First-principles data

When monoclinic Hf3Ta2NbC6 (#12) (under biaxial strain of +2% in the (001) plane, other dimensions fixed) is calculated with PET-MAD-S 1.6 (machine-learned potential), the E(ε) − E(0) is 15.94 meV atom⁻¹ and the average in-plane stress (tensile positive) is 10.56 GPa.

We ran DFT-PBEsol on rhombohedral Li2PtPdZn4 (#166) and found that its density of electronic states g(E) within roughly 0.2 eV on either side of the Fermi level is 0.293 states/eV per atom, its arithmetic mean of the Voigt and Reuss shear moduli is 38.87 GPa, its Hill Young's modulus E_H is 105.8 GPa, its elastic stiffness c11 is 217.6 GPa, its elastic stiffness c12 is 94.28 GPa and its elastic stiffness c13 is 68.91 GPa.

When trigonal WVS2Se2 (#156) is calculated with r2SCAN+rVV10 (remark: doubtful: it includes the strain energy of another functional's geometry), the E_form is -0.87 eV/atom.

When orthorhombic copper silver sulfide (#63) (under biaxial strain of +3% in the (001) plane, other dimensions fixed) is calculated with PET-OMat-S (machine-learned potential) (remark: without LO-TO splitting), the highest-frequency Γ mode without LO–TO splitting is 310 cm^-1.

When orthorhombic titanium monosilicide (#65) (+2% uniaxial deformation along [010]) is calculated with MACE-MPA-0 (machine-learned potential), the volume is 14.6 Å³/atom.

When orthorhombic W2MoSi6 (#21) (-1% uniaxial deformation along [001]) is calculated with optB88-vdW (remark: without LO-TO splitting), the highest-frequency Γ mode without LO–TO splitting is 412 cm^-1.

We ran Tersoff (force field) on orthorhombic Ge5Si3 (#25) (-0.75% uniaxial deformation along [100]) and found that its E(ε) − E(0) is 0.546 meV atom⁻¹ and its uniaxial stress (tension positive) is -1.080 GPa.

When monoclinic scandium orthoaluminate (#15) is calculated with PW91, the E_form is -3.28 eV/atom.

When alpha-trisilicon tetranitride (#159) is calculated with HSE06@PBE, the computed VBM–CBM gap is 6.14 eV. In experiments on it, the optical gap is 5.6 eV (powder, diffuse reflectance edge).

We ran PET-OMat-S (machine-learned potential) on tetragonal Co2NiAg (#139) and found that its E_form is 0.32 eV/atom.

We ran DFT-PBE on rhombohedral K2ClBr (#166) and found that its unit-cell parameter a is 4.619 angstrom, its c-axis lattice parameter is 22.68 angstrom, its ρ_calc is 2.300 g/cm3, its mean distance to the closest neighbouring atom is 3.244 angstrom, its smallest first-neighbour distance of bromine is 3.321 angstrom and its maximum distance from Br to its first-shell neighbors is 3.321 angstrom.

We ran HSEsol on orthorhombic Li2BiSbO4 (#51) and found that its computed minimum direct energy gap is 1.467 eV.

We ran DFT-PBE on monoclinic SnGeSi2O8 (#6) ((010) biaxial strain, ε = +1%) and found that its volume is 9.7 Å³/atom.

We ran DFT-PBE on cubic MoRu2Al (#225) and found that its frequency of the lowest Γ-point optical mode (negative values denote imaginary frequencies) is 134.2 cm^-1.

When cubic SrCaTi2O6 (#225) is calculated with HSE03, the computed minimum direct energy gap is 3.064 eV.

When cubic Li2MgTl (#225) is calculated with DFT-PBE, the density of electronic states g(E) within roughly 0.2 eV on either side of the Fermi level is 0.306 states/eV per atom and the Fermi velocity averaged over the Fermi surface is 10.22 10⁵ m/s.

We ran PBE+D3(BJ) on WMo3S7Se (P3m1) (+2% biaxial strain in the (0001) plane) and found that its E(ε) − E(0) is 11.79 meV atom⁻¹ and its average in-plane stress (tensile positive) is 5.189 GPa.

We ran MACE-MPA-0 (machine-learned potential) on rhombohedral InFeNiO4 (#160) (remark: without LO-TO splitting) and found that its highest-frequency Γ mode without LO–TO splitting is 524 cm^-1.

We ran DFT-PBE on Pt (Fm-3m) and found that its elastic stiffness c44 is 65.57 GPa. As measured, it has a C44 of 76.5 GPa (fcc).

When hexagonal GaBN2 (#189) (at 0.5 gigapascals) is calculated with DFT (LDA), the computed minimum direct energy gap is 2.135 eV.

We ran PET-OMat-S+D3(BJ) (machine-learned potential) on In4Te2SeS (P3m1) and found that its elastic stiffness c44 is 7.93 GPa.

We ran PET-MAD-S 1.6 (machine-learned potential) on a 2D sheet of GeSb2SeTe3 and found that its E_form is -0.13 eV/atom.

We ran PBE+U on monoclinic Ba3MgCrO6 (#15) and found that its unit-cell parameter a is 9.390 angstrom, its unit cell dimension b is 10.22 angstrom, its c-axis lattice parameter is 7.072 angstrom and its β angle of the conventional unit cell is 96.00 °.

When tetragonal Cd2HgTe3 (#119) is calculated with vdW-DF-cx, the computed VBM–CBM gap is 0.19 eV.